DFT results

Calculations on ZrNbO4 in C2/m with HSE06 yield a computed E$_{gap}$ of 1.11 eV.
With r²SCAN, we obtain for the (211) surface of tetragonal GaAgS$_2$ a γ$_{surf}$ of 0.55 J m-2.
With r²SCAN, we obtain for Ti2TaC2 in C2/c a shear modulus of 137 GPa and a Young's modulus (Y) of 335 GPa.
Calculations on pseudocubic C$_3$P$_4$ with r2SCAN+rVV10 yield a ρ$_{calc}$ of 3.61 g/cm³, a cohesive energy of 4.88 eV per atom and a total density of states (TDOS) at E$_F$ of 0.087 per eV per atom.
Calculations on tetragonal HgRh$_2$Th$_2$ in P4/mbm with r²SCAN yield an E$_f$ of -0.85 eV per atom.
With r²SCAN, we obtain for a neutral O vacancy in BaGeSi3O9 in P-6c2 a vacancy-induced change in total magnetic moment of 0.00 μ_B.
With r2SCAN+U, we obtain for Cr$_2$CoO$_4$ spinel a computed smallest direct gap of 2.67 eV. Experimentally, it has a band gap of 2.5 eV (single crystal, 10 K, optical conductivity onset from reflectivity).
With r²SCAN, we obtain for Al2GeO4(OH)2 in Pna21 a ρ$_{calc}$ of 3.99 g/cm³ and a cohesive energy of 5.29 eV per atom.
Calculations on cubic Ir$_2$TaMg in Fm$\bar{3}$m with r²SCAN yield a ρ$_{calc}$ of 15.79 g/cm³, an energy above the lowest-energy combination of other phases of 67 meV/atom, a cohesive energy of 6.57 eV per atom and a total density of states (TDOS) at E$_F$ of 0.44 per eV per atom.
With HSE06, we obtain for orthorhombic WMg$_2$O$_5$ in Cmcm a HSE06 minimum same-k energy spacing from the lowest conduction band to the next near the conduction band minimum (up to 5 eV) of 0.11 eV.
With r2SCANh, we obtain for triclinic Ir$_7$Bi$_8$SbO$_{32}$ in P1 a V/N of 12.7 Å³/atom.
Calculations on monoclinic Ti$_5$ZnN$_6$ in C2/m with r2SCAN+rVV10 yield a bulk modulus K of 284 GPa.
With r²SCAN, we obtain for Ta8Rh in I4/mmm a ρ$_{calc}$ of 16.39 g/cm³, an energy above the lowest-energy combination of other phases of 2 meV/atom, a cohesive energy of 7.84 eV per atom and a total density of states (TDOS) at E$_F$ of 0.81 per eV per atom.
With r2SCAN+rVV10, we obtain for monoclinic V$_2$ZrSe$_4$ in C2/m an E$_f$ of -1.24 eV per atom.
Calculations on TmPt2Si (201) in No. 62 with r²SCAN yield a vacuum work function of 4.22 eV.
With r2SCAN+rVV10, we obtain for Sc5Bi4As in I4/mmm a net magnetic moment μ of 0.00 μ_B/atom.
With r2SCAN0, we obtain for Ba16O15F in Im-3m a V/N of 21.0 Å³/atom.
Calculations on a vanadium-for-hafnium substitution in triclinic TiHf$_7$O$_{16}$ in P$\bar{1}$ with r2SCAN, against HSE06's band edges yield a donor ionisation energy (E$_C$ − E$_D$) of 2.58 eV, an acceptor level above the VBM of 2.49 eV and a deepest defect level measured from the nearest band edge of 2.08 eV.
With r²SCAN, we obtain for rhombohedral Bi$_2$Ra$_3$O$_8$ in R$\bar{3}$m a computed E$_{gap}$ of 1.74 eV.
With r²SCAN, we obtain for rhombohedral Re$_2$CoBa$_4$O$_{12}$ in R$\bar{3}$m a bulk modulus K of 109 GPa.
With r2SCAN, against HSE06's band edges, we obtain for a nickel-for-silicon substitution ($\mathrm{Ni_{Si}}$) in 3C-SiC in F$\bar{4}$3m a donor ionisation energy (E$_C$ − E$_D$) of 1.32 eV, an acceptor level above the VBM of 1.36 eV and a deepest defect level measured from the nearest band edge of 0.91 eV.
Calculations on tetragonal Al$_2$GeSe in I$\bar{4}$2d with r²SCAN yield a bulk modulus K of 63 GPa.
With r²SCAN, we obtain for the (10$\bar{1}$) surface of monoclinic Ga$_2$Si$_2$O$_7$ in C2/c a γ$_{surf}$ of 0.87 J m-2.
With DD-RSH-CAM with spin-orbit coupling, we obtain for orthorhombic VLuO$_4$ in Cmcm a computed minimum direct energy gap less the fundamental gap with the dielectric-dependent range-separated hybrid DD-RSH-CAM of 0.00 eV.